DFT results

* Sn7ZnO8 (Pmm2), -0.5% biaxial strain in the (001) plane: HSE06@PBE theoretical E<sub>gap</sub> 1.1 eV
* ordered In<sub>0.5</sub>Ga<sub>1.5</sub>BP<sub>3</sub> (P-4m2): PBE (remark: doubtful: it includes the strain energy of another functional's geometry) ΔE<sub>f</sub> -0.2 eV/atom
* VCl<sub>3</sub> (R-3), under 6 GPa pressure: PBE+D3(BJ) DOS near E<sub>F</sub> (about ±0.2 eV) 0.762 states/eV per atom, spin polarization around the Fermi energy 100 %, maximum atom-resolved spin moment 1.805 Bohr magnetons
* ZnN<sub>2</sub> (I4/mmm): rev-vdW-DF2 DOS near E<sub>F</sub> (about ±0.2 eV) 0.552 states/eV per atom, average band velocity magnitude at E<sub>F</sub> 5.570 10⁵ m/s
* Pb2SSe (R-3m): PBEsol theoretical minimum vertical band gap 0.361 eV; vs observed: PbS0.5Se0.5 (alloy, Fm-3m): band gap = 0.33 eV (300 K)
* TaSnSe<sub>4</sub>, 2D form, uniaxial strain of +3% parallel to the shortest primitive vector, no Poisson relaxation: PBE work function Φ 5.3 eV
* hexagonal Ag<sub>2</sub>O (P-3m1), (0001) in-plane biaxial strain of +1.5%: LDA volume 14 Å^3/atom; vs observed: unstrained Ag2O (Pn-3m): volume = 17.98 Å³/atom (diffraction)
* LiCuInS<sub>3</sub> (Imm2), under 4.5 GPa pressure: PBE theoretical E<sub>gap</sub> 0.0 eV
* ordered Ge<sub>0.5</sub>Si<sub>2.5</sub>N<sub>4</sub> (I-4): PBE volume 10 Å^3/atom
* zinc-blende InP (F-43m): GW (G₀W₀@PBEsol) theoretical minimum vertical band gap 0.868 eV; vs observed: band gap = 1.29 eV (zincblende, 300 K)
* ordered W<sub>0.75</sub>Mo<sub>0.25</sub>S<sub>3</sub> (P4): PBE+U hole effective mass (harmonic mean over directions) 3.859 m_e
* CoNiAl<sub>2</sub> (P4/mmm), (100) in-plane biaxial strain of -1.2%: PBEsol lowest zone-center optical phonon frequency (negative if imaginary) 190.3 cm^-1